Calculated properties

InAl₂As₃ [No. 44] by PET-OMat-S+D3(BJ) (machine-learned potential) => atomic volume 24.5 Å³ per atom
Na₂HfI₆ [No. 148] by r2SCAN+D3(BJ) => harmonic average of the effective mass of holes over crystal directions 0.655 m₀
Al₂PSb [No. 160], at p = 2 GPa by TASK => theoretical energy gap 1.03 eV
GeSi₅C₅Sn [No. 156], +1.6% (0001) biaxial strain, out-of-plane dimension fixed by PBEsol+D3(BJ) => near-Fermi-level density of states (DOS, window half-width ≈ 0.4 eV) 0.108 states/eV per atom
SrPbSn₂O₆ [No. 44] by PBEsol => polycrystalline shear wave velocity 2.923 km/s, Debye temperature derived from elastic moduli 410.0 K
Tl₂YbCl₄ [No. 139] by PBEsol => formation energy per atom -1.53 eV/atom
LiAgPb2Cl6 [R3] by TASK (remark: doubtful) => harmonic average of the effective mass of holes over crystal directions 6.405 m₀
In2Au3As5 [R3m] by PBEsol => atomic volume 25.3 Å³ per atom
MoP₂ [No. 12] by HSE06 => bulk modulus K 204 GPa; vs expt.: MoP2 (Cmc21): bulk modulus = 238 GPa (equation-of-state fit to compression data)
Ti₂SSeTe₂ [No. 156], -3.6% (0001) biaxial strain by vdW-DF-C09 (remark: without LO-TO splitting) => ω_max(Γ) 375 1/cm
CsNaPdH₂ [No. 107], +0.75% (001) biaxial strain by r2SCAN => frequency of the lowest Γ-point optical mode (negative values denote imaginary frequencies) -28.96 1/cm
V₆NbMo [No. 38] by MACE-MPA-0 (machine-learned potential) => bulk modulus K 191 GPa
GaAl₂As₃ [No. 44], at p = 4 GPa by r2SCAN (remark: without LO-TO splitting) => ω_max(Γ) 385 1/cm
GeS2 [P3121], -1.5% biaxial strain in the (0001) plane by CHGNet 0.3.0 (machine-learned potential) => strain energy 1.010 meV/atom, mean in-plane stress σ∥ (positive = tensile) -0.502 GPa
Ag₂CuSiSSe₃ [No. 8], using the Ag₂CdSiSSe₃ cell parameters by LDA => near-Fermi-level density of states (DOS, window half-width ≈ 0.2 eV) 0.741 states/eV per atom
Ca2AuCuP2 [P-6m2], +1% biaxial strain in the (10-10) plane, other dimensions held by HSE06 => frequency of the lowest Γ-point optical mode (negative values denote imaginary frequencies) 73.69 1/cm
Fe6Al3VSi2 [Cmmm], +0.8% uniaxial strain along [001] by r2SCAN => atomic volume 11.0 Å³ per atom
Nb₂C [No. 164], uniaxial strain ε = -3.6% along [0001] by CHGNet 0.3.0 (machine-learned potential) => frequency of the lowest Γ-point optical mode (negative values denote imaginary frequencies) 50.78 1/cm
Sr₂PdZn [No. 160] by PBEsol => frequency of the lowest Γ-point optical mode (negative values denote imaginary frequencies) 71.93 1/cm
CaIn₂Zn₃ [No. 123] by PBEsol (remark: doubtful) => near-Fermi-level density of states (DOS, window half-width ≈ 0.4 eV) 0.362 states/eV per atom
Zr₂RuIn [No. 123], at p = 4 GPa by PBEsol+DMFT => maximum PM-phase persistent d-shell moment 0.083 μ_B, largest unscreened (instantaneous) d-shell local moment 1.489 μ_B, mass enhancement factor 1.028
PdPt₃Al₈ [No. 221] by r2SCAN => formation energy per atom -0.90 eV/atom
Sc4HfTiCo6 [I4/mmm] by r2SCAN+rVV10 (remark: doubtful: it includes the strain energy of another functional's geometry) => formation energy per atom -0.37 eV/atom
SnGe9 [R3m] by GFN1-xTB (tight binding) => near-Fermi-level density of states (DOS, window half-width ≈ 0.2 eV) 0.053 states/eV per atom